Task: estimate the PBE+D3 result for monoclinic Sn<sub>2</sub>Ge<sub>3</sub>SiN<sub>8</sub> (space group No. 5) ((001) in-plane biaxial strain of +1.2%).
Answer: computed energy band gap 1.1 eV

Q: What does PBE+D3(BJ) give for Li6CdIn5 (space group P3m1)?
A: The computed energy band gap is 0.0 eV.

Q: What does mBJ give for InGa2AlSb4 (space group Cm) (at 1.5 GPa)?
A: The computed energy band gap is 0.7 eV.

Experimentally, unstrained Zr0.5Ti0.5O2 (alloy, Pbcn) has a band gap of 3.65 eV (diffuse reflectance at room temperature).
Q: What does GW (G₀W₀@PBE) give for orthorhombic ordered Zr<sub>0.5</sub>Ti<sub>0.5</sub>O<sub>2</sub> (space group No. 65) (under uniaxial strain of +1.5% in the [001] direction)?
A: The computed energy band gap is 3.4 eV.

Task: estimate the r²SCAN+rVV10 result for NbAsBr (space group P3m1).
Answer: computed energy band gap 0.0 eV

Q: What does SCAN give for HAuO2 (space group Pnnm) (at 10 GPa)?
A: The computed energy band gap is 0.0 eV.

Q: What does rSCAN give for monoclinic Y<sub>4</sub>AsO<sub>4</sub>Cl (space group No. 10)?
A: The computed energy band gap is 1.2 eV.

In the lab, AgAlO2 (β, cristobalite type) at ambient pressure shows a band gap of 2.83 eV.
Task: estimate the PBE+D3(BJ) result for AgAlO2 (space group P63/mmc) (at 8 GPa).
Answer: computed energy band gap 1.7 eV